First-principles data

Task: estimate the HSE06 result for intermetallic VPd2Cu [P4/mmm, no. 123].
Answer: calculated band gap 0.00 eV

Task: estimate the HSE06 result for BaPd2As2 (barium palladium arsenide) [P4/mmm, no. 123].
Answer: calculated band gap 0.00 eV
As measured, BaPd2As2 (P4/mmm) has a band gap of 0 eV (a metal, no gap).

Task: estimate the HSE06 result for Cs3ScF6 (cesium hexafluoroscandate) [I4/m, no. 87].
Answer: calculated band gap 8.43 eV

Q: What does HSE06 give for RbAcS2 [P63/mmc]?
A: The calculated band gap is 3.79 eV.